Simulation summary

## PbSb2O6-type NiSb₂O₆, at 3 GPa
DFT-LDA results
net magnetic moment μ: 0.22 Bohr magnetons per atom

## V3 W5 (Im3̄m)
MACE-MPA-0 (machine-learned potential) results
remark: without LO-TO splitting
top zone-centre optical mode: 284 cm-1

## Pd1 Ta6 W1 (I4/mmm)
HISS results
DOS within ~0.2 eV of E_F: 0.368 states/eV per atom
polycrystalline shear modulus in the Voigt-Reuss-Hill approximation: 91.60 GPa
isotropic Young's modulus in the Voigt–Reuss–Hill (VRH) scheme: 242.8 GPa
stiffness matrix element C11: 382.3 GPa
stiffness matrix element C12: 167.0 GPa
stiffness matrix element C13: 188.4 GPa

## Be3 Mg2 S4 Se1 (Imm2)
HSE results
theoretical lowest direct bandgap: 3.597 eV

## ZrTaCSn (P3m1), P3m1 order with 33% unlike pairs
r²SCAN results
ρ_calc: 10.02 g/cm^3
average distance from each atom to its closest neighbor: 2.430 Å
unit-cell edge length a: 3.271 Å
cell length c: 28.83 Å

## Ba1 Li2 O4 Si1 (I4̄2m), +2% biaxial strain in the (100) plane
evGW@r²SCAN results
theoretical lowest direct bandgap: 7.786 eV
median of the optical transition energies: 14.20 eV

## Al1 Mn2 W1 (P4/mmm), on the lattice of WMn2In
rSCAN results
net magnetic moment μ: 1.39 Bohr magnetons per atom

## F6 Mo1 Ni1 (R3̄), +2.4% uniaxial strain along [0001], other dimensions held
GGA-PBEsol results
maximum local spin moment: 1.516 μB
E(ε) − E(0): 2.009 meV/atom
uniaxial stress σ (positive in tension): 2.080 GPa

## Ag2HgSnS2Se2 (P1), P1 order with 67% unlike pairs
HSE results
theoretical bandgap: 0.61 eV

## In2 Zn5 (R3̄m)
PET-OMAD-S (machine-learned potential) results
average volume per atom: 18.4 Å^3/atom

## TiNiSi-type MnCoSi, -1% uniaxial strain along [010]
GGA-PBEsol results
average volume per atom: 11.4 Å^3/atom
measured: unstrained MnCoSi (Pnma): volume 12.34 Å³/atom (diffraction)

## ordered Ge₂.₅Si₂.₅C₂ (R3m), at 8 GPa
r²SCAN results
unit-cell edge length a: 3.327 Å
cell length c: 62.27 Å
ρ_calc: 4.603 g/cm^3
average distance from each atom to its closest neighbor: 2.004 Å
distance from germanium to the closest atom in its first coordination shell: 1.949 Å
largest Ge–ligand distance in the first coordination shell: 2.331 Å